[r²SCAN] KNpO2(NO3)3 [C2/c]: sizes of spin moments (with spin-orbit coupling, Np) = 0.72 μB, net spin moment (with spin-orbit coupling) = 0.93 μB per formula unit
[r2SCAN+rVV10] Sn5Te6 [C2/m]: shear modulus = 17.1 GPa, Young's modulus = 44.8 GPa, Poisson ratio = 0.31, density = 6.38 g/cm³, hydrostatic bulk modulus = 38.3 GPa, universal anisotropy index = 1.8
[r2SCAN+rVV10] C8H10N2O2 [P2_1]: volume = 8.8 Å³/atom; vs measured: volume = 9.21 Å³/atom (100 K, diffraction)
[r2SCAN+rVV10 shifted to the HSE06 gap] In2NbBr4Cl2 [C2/m]: calculated onset above band gap = 0.33 eV, onset of direct absorption at 10 per μm = 3.64 eV, direct absorption at 589 nm = 1.3 per μm, efficiency of an ideal solar cell 0.5 μm thick by direct absorption = 12.9 %